Calculated properties

Q: What does GGA-PBEsol give for Ga3PAs2 [Pmm2] (+3% biaxial strain in the (100) plane, other dimensions held) (remark: doubtful: the gap is so narrow that the bands may be inverted)?
A: The electron band mass is 0.03 m₀.

Task: estimate the PBEsol+D3(BJ) result for As3N5 [Imm2] (+2.4% biaxial strain in the (100) plane).
Answer: electron band mass 0.29 m₀

Q: What does SCAN give for monoclinic PbGeSiO6 [P2, #3]?
A: The electron band mass is 0.66 m₀.

Q: What does GFN1-xTB (tight binding) give for trigonal SnSi5C6 [P3m1, #156] (+1.5% biaxial strain in the (0001) plane)?
A: The electron band mass is 0.81 m₀.

Q: What does PBE+D3 give for rhombohedral ordered Ga0.8In0.2N [R-3m, #166]?
A: The electron band mass is 0.23 m₀.

Task: estimate the r2SCAN+rVV10 result for orthorhombic Hf2SnGeO8 [Immm, #71] (-2.4% biaxial strain in the (001) plane).
Answer: electron band mass 0.41 m₀

Task: estimate the GFN1-xTB (tight binding) result for rhombohedral ordered Ge0.1Si0.9 [R3m, #160].
Answer: electron band mass 0.38 m₀

In the lab, unstrained InGaZnO4 (R-3m) shows an electron mass of 0.2 m_e (Seebeck coefficient against carrier density).
Q: What does GGA-PBEsol give for rhombohedral IGZO [R3m, #160] (-1% uniaxial strain along [11-20])?
A: The electron band mass is 0.19 m₀.